The (0001) surface of InCu3O2 [R-3m] (13.0 Å film) was studied in PBE+D3, where its electron affinity (EA) equals 4.0 eV. the β-TaNO(0 0 1) surface [P21/c, monoclinic] (film thickness 10.1 Å) was studied in HSE06@PBE, where its ionization potential (IP) equals 7.6 eV. orthorhombic In2GaAl2Sb5 [Imm2, orthorhombic] was studied in MACE-MPA-0 (machine-learned potential), where its bulk modulus B equals 46 GPa. the rutile tungsten dioxide(1 0 0) surface (film thickness 9.9 Å) was studied in PBEsol, where its surface formation energy equals 1.9 J m⁻². the hexagonal CoCu(11-20) surface [P-6m2, hexagonal] (film thickness 3.7 Å) was studied in PBEsol, where its mean density of states in a window of roughly ±0.2 eV centred on E_F equals 1.081 states/eV per atom, its spin polarization near the Fermi level equals -70.41 % and its largest local spin magnetic moment μ_spin equals 1.933 Bohr magnetons. A 2D sheet of 3R-tungsten disulphide [R3m, rhombohedral] (number of layers: 2) was studied in PBE+D3(BJ), where its energy of cleavage equals 0.6 J m⁻². Within RPBE, the (010) surface of NbWO4 [Cmmm] (14.1 Å film) (remark: doubtful: it includes the strain energy of another functional's geometry) is found to have a surface formation energy of 0.8 J m⁻². monoclinic Mg3ZnSi4O12 [C2, monoclinic] was studied in PBEsol, where its average distance between Mg and its 6 nearest neighbours equals 2.110 Å and its average distance between Zn and its 6 nearest neighbours equals 2.167 Å. Within HSE06@PBE, a (1 1 0) slab of cubic CaF2 (calcium fluoride) [Fm-3m, cubic] (film thickness 9.4 Å) is found to have a calculated band gap of 7.6 eV. In experiments on bulk CaF2 (Fm-3m), the band gap is 12.1 eV (bulk). Within HSE06@PBE, a (1 1 0) slab of orthorhombic tridymite (silicon dioxide) [C2221, orthorhombic] (film thickness 13.2 Å) is found to have a calculated band gap of 3.5 eV. In the lab, bulk SiO2 (phase not stated) shows a band gap of 9.0 eV (300 K). Substitutional hafnium on the tantalum site in orthorhombic ordered Ta0.5Nb0.5P [Imm2, orthorhombic] (20% Hf doping) was studied in AM05, where its calculated ε(lowest unoccupied) − ε(highest occupied) equals 0.000 eV. monoclinic TiAg [C2/m, monoclinic] was studied in PET-MAD-S 1.6 (machine-learned potential), where its cell volume per atom equals 17 Å3/atom. Measurements on TiAg (P4/mmm) find a volume of 17.17 Å³/atom (diffraction). A neutral tin vacancy defect in cubic niobium stannide (Sn-rich case, periodic cell with 32 atoms) was studied in PET-MAD-S 1.6 (machine-learned potential), where its formation enthalpy equals 4.3 eV. Within PBEsol, monoclinic In4Ga4As6SbP [Pm, monoclinic] is found to have a ΔH_mix relative to In2Ga2As3Sb (R3m) and In2Ga2As3P (R3m) of 3.722 meV atom⁻¹. Within PBE+D3, the wurtzite cadmium(II) sulfide(11-20) surface (film thickness 6.2 Å) is found to have an ionization potential (IP) of 6.0 eV. Experimentally, CdS (P63mc) has an ionisation energy of 7.26 eV (photoemission). hexagonal Pt2Si3 [P63/mmc, hexagonal] was studied in PBEsol, where its mean density of states in a window of roughly ±0.2 eV centred on E_F equals 0.309 states/eV per atom. Within PBE, the orthorhombic TiPdSi2(1 0 0) surface [Pmn21, orthorhombic] (film thickness 7.8 Å) is found to have a mean density of states in a window of roughly ±0.2 eV centred on E_F of 0.464 states/eV per atom. tetragonal Sr4HfTiZr2O12 [P4/m, tetragonal] was studied in r²SCAN (remark: doubtful), where its hole conductivity effective mass (directional harmonic mean) equals 2.083 m₀. Within r²SCAN, monoclinic AuCu2Sn3 [Cm, monoclinic] is found to have an E_form of 0.0 eV/atom. A (1 0 0) slab of tetragonal NbAs (niobium arsenide) [I41md, tetragonal] (film thickness 3.4 Å) was studied in PBEsol, where its work function φ equals 4.9 eV. the rock-salt scandium mononitride(0 0 1) surface (film thickness 9.0 Å) was studied in LAK, where its electron affinity (EA) equals 3.1 eV. Within SCAN, a neutral nitrogen vacancy defect (next to 2 Nb and 4 Ti) in tetragonal TiNbCN [I-4m2, tetragonal] (32-atom supercell) is found to have a mean density of states in a window of roughly ±0.4 eV centred on E_F of 0.338 states/eV per atom. orthorhombic YCoC2 [Amm2, orthorhombic] was studied in PBE, where its E_form equals -0.4 eV/atom. Within r²SCAN, a 2D sheet of BiSbSe2Te is found to have an ionization potential (IP) of 5.7 eV. Within GLLB-SC, a (10-10) slab of cadmoselite (cadmium selenide) (film thickness 7.4 Å) is found to have a calculated direct band gap of 2.518 eV. When bulk CdSe (hexagonal, P63mc) is measured, the band gap is 1.8 eV. Within PET-OMat-S+D3(BJ) (machine-learned potential), substitutional carbon on the nitrogen site (site 2 of 4) in triclinic SiGe3N4O2 [P1, triclinic] (1/12 substitution) is found to have a substitutional energy of 3.1 eV. Within PBE, triclinic AlIn3Ga2As6 [P1, triclinic] is found to have a cell volume per atom of 27 Å3/atom. Within PBE, YNbO4 [P21] is found to have a unit-cell parameter a of 5.235 Å, a unit-cell parameter b of 5.211 Å, a c-axis lattice parameter of 5.417 Å, a crystallographic density D_x of 5.584 g/cm3, a nearest-neighbor distance averaged over all atoms of 2.012 Å and a conventional unit cell angle β of 98.33 degrees. In experiments on YNbO4 (C2/c), the density is 5.52 g/cm³. Within HSE06@PBE, a (0 0 1) slab of monoclinic Si (silicon) [C2/m, monoclinic] (d_slab = 17.3 Å, hydrogen termination) is found to have a calculated direct band gap of 1.671 eV. Measurements on bulk Si (phase not stated) find a smallest direct gap of 3.4 eV (4 K). Within HSE06@PBE, a (0 0 1) slab of monoclinic NaSbO2 (sodium antimonite) [C2/c, monoclinic] (film thickness 8.7 Å) is found to have an electron affinity (EA) of 2.5 eV. Within PW91, F substituting for N (next to 1 Nb and 5 Zr) in Zr3NbN4 [Cmmm] (1 in 16) (remark: doubtful: it includes the strain energy of another functional's geometry) is found to have a substitutional energy of 0.5 eV. the anti-NiAs-type niobium mononitride(10-10) surface (film thickness 5.1 Å) was studied in PBE, where its mean density of states in a window of roughly ±0.2 eV centred on E_F equals 0.760 states/eV per atom.